DFT results

With PBEsol, we obtain for Zr2TiGeO8 (C222, orthorhombic) a cell volume per atom of 12.6 Å³ per atom.

With HSE06, we obtain for NbHfCN (R3m, rhombohedral) a cell volume per atom of 11.4 Å³ per atom.

Calculations on InAl3Sb4 (P3m1) with r2SCAN yield a cell volume per atom of 30.8 Å³ per atom.

Calculations on CdMgSSe (R3m) (+1.5% biaxial strain in the (0001) plane) with LDA yield a cell volume per atom of 25.0 Å³ per atom.

Calculations on Sc2YAl2N5 (R3m, rhombohedral) ((0001) biaxial strain, ε = +1.5%) with PBEsol yield a cell volume per atom of 10.9 Å³ per atom.

Calculations on Mn8BC3 (P422, tetragonal) with PET-OMat-S (machine-learned potential) yield a cell volume per atom of 8.6 Å³ per atom.

With PBEsol, we obtain for BeO2 (Pa-3, cubic) ((001) biaxial strain, ε = +1%) a cell volume per atom of 6.6 Å³ per atom.

Calculations on Ti3Rh2NiGaAl2 (Amm2, orthorhombic) with HSE12s yield a cell volume per atom of 14.4 Å³ per atom.

With r2SCAN, we obtain for ScCuSe2 (R-3m) a cell volume per atom of 25.0 Å³ per atom.

Calculations on Ba4PbTe5 (I4/mmm, tetragonal) with PET-OMat-S (machine-learned potential) yield a cell volume per atom of 42.9 Å³ per atom.

Calculations on Cd6PtAg (Amm2, orthorhombic) with LDA yield a cell volume per atom of 19.2 Å³ per atom.

Calculations on δ′-Ti2N with SevenNet-0 (machine-learned potential) yield a cell volume per atom of 12.7 Å³ per atom. Experimentally, it has a volume of 12.58 Å³/atom (diffraction).

With PBEsol, we obtain for SrAgIn (Imm2, orthorhombic) a cell volume per atom of 26.5 Å³ per atom.

Calculations on tetragonal Ba2YTaO6 with PBEsol yield a cell volume per atom of 14.8 Å³ per atom.

With PET-OMat-S (machine-learned potential), we obtain for Pt2B (Fm-3m, cubic) a cell volume per atom of 13.1 Å³ per atom.

With HSE06, we obtain for LaNi4Ge (Cmmm) a cell volume per atom of 14.5 Å³ per atom.